DFT results

| compound | symmetry | case | theory | remark | result | experiment |
|---|---|---|---|---|---|---|
| Pd3Ni4 | No. 166 | ferromagnetic (11-20) planes stacked antiferromagnetically | GGA-PBE | - | largest spin moment on one atom 0.532 μB; energy relative to the ferromagnetic start 60.50 meV per Ni atom | - |
| SbInNi2O6 | R3 | - | GGA-PBE | - | largest spin moment on one atom 1.442 μB | ordered moment = 1.89 μB (for Ni, at 1.7 K, by neutron diffraction, on a powder) |
| Mn2OS | No. 11 | biaxially strained by -2.4% in the (100) plane | mBJ | - | largest spin moment on one atom 4.240 μB | - |
| thiospinel magnesium thiochromite | - | P = 5 GPa | WC | - | largest spin moment on one atom 2.711 μB | - |
| NaGdO2 | I41/amd | +1% biaxial strain in the (001) plane | r²SCAN0 | - | largest spin moment on one atom 6.909 μB | - |
| chromium(III) metaphosphate | No. 9 | - | r²SCAN | - | largest spin moment on one atom 2.850 μB | - |
| Na2Cr2Al2O7 | Cc | - | PBE+U | - | largest spin moment on one atom 2.950 μB | - |
| Mn3SiO5 | No. 12 | - | r²SCAN | - | largest spin moment on one atom 4.560 μB | - |
| Ag2Mn3VO8 | P31c | - | r²SCAN | - | largest spin moment on one atom 3.750 μB | - |
| MnNbCl6 | No. 162 | - | GGA-PBE | - | largest spin moment on one atom 4.490 μB | - |
| Cs2CoSe2 | No. 72 | - | HSE03 | not the ground state | largest spin moment on one atom 2.483 μB | - |
| RbVF3 | No. 194 | - | GGA-PBE | - | largest spin moment on one atom 2.646 μB | - |